| compound | space group | system | method | remark | result | experiment |
|---|---|---|---|---|---|---|
| Ca4AuSb3 | Pnma | - | r2SCAN | - | average volume per atom 29.8 Å³ per atom | - |
| Zn2InN | R-3m | - | r2SCAN | - | average volume per atom 16.3 Å³ per atom | - |
| CsCuF2 | Pa-3 | - | r²SCAN+U | - | ΔH_f -2.05 eV per atom | - |
| Li3YCo2Zr2N6 | Cm | - | r2SCAN | - | modulus of elasticity in shear 100 GPa; Young's modulus 245 GPa | - |
| (100) Fe4NiPt2Ga surface | I4/mmm | - | r2SCAN | - | surface energy σ 2.17 J/m² | - |
| zinc-blende Sn0.5Si0.5 | - | no spin | r²SCAN+rVV10 | - | calculated band gap 0.75 eV | - |
| MnAl3Ge | R-3m | - | r2SCAN | - | average volume per atom 17.7 Å³ per atom | - |
| BaNi2Cl6 | P21/c | - | PET-OMat, harmonic, on a structure that the potential relaxed and DFT didn't | - | MLIP-predicted lowest ω_opt(Γ) (< 0 if imaginary) 29 1/cm; ML-potential frequency of the top Gamma-point phonon excluding the LO shift 259 1/cm; minimum phonon frequency over cell-doubling q-points with a machine-learned interatomic potential (negative values denote imaginary frequencies) 18 1/cm; imaginary soft-mode frequency from an ML potential (most negative value, 0 if none) 0 1/cm; upper limit of the phonon spectrum predicted by an ML potential 259 1/cm; average phonon frequency from a machine-learning interatomic potential 154 1/cm | - |
| Sr2Cu2IrO5 | Cmce | - | PET-OMat, harmonic, on a structure that the potential relaxed and DFT didn't | - | MLIP-predicted lowest ω_opt(Γ) (< 0 if imaginary) -43 1/cm; ML-potential frequency of the top Gamma-point phonon excluding the LO shift 677 1/cm; minimum phonon frequency over cell-doubling q-points with a machine-learned interatomic potential (negative values denote imaginary frequencies) -42 1/cm; upper limit of the phonon spectrum predicted by an ML potential 677 1/cm | - |
| Pb5Ti6SnO18 | P4mm | - | r²SCAN+rVV10 | - | bulk elastic modulus 83 GPa | - |
| CuBeSCl | R3m | - | r2SCAN | - | average volume per atom 16.4 Å³ per atom | - |
| RuWO5 | C2/m | - | r²SCAN+rVV10 | - | average volume per atom 14.1 Å³ per atom | - |
| Na2LiVO4 | P-1 | - | r2SCAN | - | calculated direct gap E_g^dir 4.35 eV | - |
| Ga7C | Fmm2 | - | r2SCAN | - | average volume per atom 18.3 Å³ per atom | - |
| LaS2 | P1 | - | the learned potential PET-MAD, at its own relaxed structure and not DFT's | - | equilibrium volume predicted by a machine-learned interatomic potential 25.45 Å³ per atom; ML-potential energy of formation for structures optimised with the same potential -1.998 eV per atom; ΔE_MLIP vs. competing phases (all phases MLIP-relaxed) 156 meV/atom | LaS2 (Pnma): volume = 22.93 Å³/atom (diffraction); LaS2 (phase not stated): formation enthalpy = -145 kcal/mol (298 K) |
| Li6Mn9Rh7O32 | R-3m | - | r²SCAN+U | the magnetic order is undecided | magnetic moment 0.48 μB/atom | - |